First-principles data

CaMgZn2In in I-4m2; DFT (LDA) (remark: doubtful: it relaxed to a cell whose proportions differ from the given one's by over 8%); heat of formation -0.22 eV/atom
InCu2Sn4 in R-3m, No. 166, +2% (11-20) biaxial strain, out-of-plane dimension fixed; DFT-PBEsol (remark: without LO-TO splitting); highest Γ-point phonon frequency 145 cm^-1
MgAuCuSn in F-43m, No. 216, keeping the MgNiCuSn lattice; DFT-PBEsol; frequency of the lowest Γ-point optical mode (negative values denote imaginary frequencies) 117.6 cm^-1
ZrTiCu in P4/mmm, No. 123; r2SCAN+SOC; heat of formation -0.10 eV/atom
iron monoboride in Cmcm, No. 63, (001) biaxial strain, ε = +2.4%; mBEEF; atomic volume 8.3 Å3/atom; vs experiment: unstrained FeB (Pnma): volume = 8.23 Å³/atom (300 K, diffraction)
HfRuIrGa in F-43m, No. 216; DFT (r2SCAN); ν (Hill average) 0.286; polycrystalline longitudinal sound velocity 5.144 km s⁻¹; S-wave velocity of the polycrystalline material 2.815 km s⁻¹; θ_D from elastic constants 376.9 K
Sr2YScNi4Zn2 in C222, No. 21, keeping the Sr2YScPt4Zn2 lattice; PET-OMat-S (machine-learned potential); frequency of the lowest Γ-point optical mode (negative values denote imaginary frequencies) 38.81 cm^-1
Sb2Se2Te in R3m, -3% uniaxial strain along [0001]; optB86b-vdW; E_strain 2.950 meV atom⁻¹; stress along the uniaxial loading direction (positive for tension) -1.094 GPa
Ta5VSe4 in Cmmm, No. 65; vdW-DF-C09 (remark: doubtful: it includes the strain energy of another functional's geometry); mixing enthalpy with respect to I4/mmm Ta3Se2 and I4/mmm V3Se2 9.627 meV atom⁻¹
YCu4Zn2 in I4/mmm, No. 139, (001) biaxial strain, ε = +1.5%; DFT (r2SCAN); lattice parameter a 6.488 angstrom; lattice constant c 4.903 angstrom; crystal density 7.625 g/cc; ⟨d_NN⟩ 2.512 angstrom; smallest first-neighbour distance of yttrium 2.850 angstrom; longest center-to-vertex distance in the Y coordination polyhedron 3.005 angstrom
Nb3CoAl3Si2 in P-62m, No. 189; MACE-MPA-0 (machine-learned potential); frequency of the lowest Γ-point optical mode (negative values denote imaginary frequencies) 88.84 cm^-1
VPt2Se4Te2 in C2/m, No. 12; rVV10+SOC; calculated band gap E_g 0.00 eV
HfTi2PtS8 in C2/m, No. 12; DFT (r2SCAN); frequency of the lowest Γ-point optical mode (negative values denote imaginary frequencies) -129.8 cm^-1
AgCu in Pmma, No. 51; HSEsol+SOC; calculated band gap E_g 0.00 eV
Ba2ZnSeO6 in Fm-3m, No. 225; PET-OMat-S (machine-learned potential); polycrystalline longitudinal sound velocity 5.258 km s⁻¹; S-wave velocity of the polycrystalline material 2.616 km s⁻¹; θ_D from elastic constants 369.1 K
Al2O3 in R3m; hybrid DFT (HSE06); calculated band gap E_g 6.06 eV; vs experiment: Al2O3 (α, R-3c): band gap = 8.8 eV (300 K)
FeCo2Sb in I4/mmm, -0.5% biaxial strain in the (001) plane; CHGNet 0.3.0 (machine-learned potential) (remark: without LO-TO splitting); highest Γ-point phonon frequency 162 cm^-1
LaSc3O6 in R3, No. 146; r2SCAN+rVV10; calculated band gap E_g 4.82 eV
Pd5SnSe2 in I4/mmm, No. 139, (001) biaxial strain, ε = +1.5%; HSE06+D3(BJ); atomic volume 16.8 Å3/atom
Li3Nb2BiO9 in P-3m1; LAK; electron effective mass m* 0.38 m_0
MnSiAl in P42/mmc, No. 131; DFT-PBEsol; crystal density 4.299 g/cc; ⟨d_NN⟩ 2.404 angstrom; lattice parameter a 4.046 angstrom; lattice constant c 5.191 angstrom; ⟨d_NN⟩ (Si site, 6-fold coordination) 2.467 angstrom
Nb2Co in I4/mcm, +3% biaxial strain in the (110) plane; hybrid DFT (HSE06); atomic volume 15.4 Å3/atom
MnReIr10 in C2/m; DFT-PBEsol (remark: doubtful: it relaxed to a cell whose proportions differ from the given one's by over 8%); magnetic moment 0.16 μB per atom
BeZnS2 in I-42d, No. 122; PET-OMAD-S (machine-learned potential); G_VRH 46.73 GPa; Hill-averaged Young's modulus 118.2 GPa; elastic stiffness constant C11 127.4 GPa; elastic stiffness constant C12 64.40 GPa; elastic stiffness constant C13 62.42 GPa; elastic stiffness constant C33 120.5 GPa